Computed values

SnGe2Te6 in No. 15 / r2SCAN meta-GGA (remark: without LO-TO splitting) / highest zone-center phonon 242 cm-1
intermetallic Co2NiAl3 in No. 12 / HSE06 hybrid DFT (remark: without LO-TO splitting) / highest zone-center phonon 408 cm-1
BaAgSeF in No. 129, +3% uniaxial strain along [100], other dimensions held / PET-OMAD-S+D3(BJ) (machine-learned potential) (remark: without LO-TO splitting) / highest zone-center phonon 256 cm-1
K4NiP2S8 in No. 2 / HSE06 hybrid DFT (remark: without LO-TO splitting) / highest zone-center phonon 605 cm-1
HfScInAl in I4/mmm / HSE06 hybrid DFT (remark: without LO-TO splitting) / highest zone-center phonon 302 cm-1
r-BN, +2% uniaxial strain along [11-20] / rev-vdW-DF2 (remark: without LO-TO splitting) / highest zone-center phonon 1321 cm-1 [experimental value: unstrained BN (rhombohedral, ABC stacking, R3m): highest zone-centre phonon 1366 cm⁻¹ (powder, Raman spectroscopy)]
zirconium ruthenium selenide ZrRuSe in No. 216 / PET-OMat-S (machine-learned potential) (remark: without LO-TO splitting) / highest zone-center phonon 227 cm-1
zinc vanadium telluride ZnV2Te4 in No. 12 / MACE-MPA-0 (machine-learned potential) (remark: without LO-TO splitting) / highest zone-center phonon 219 cm-1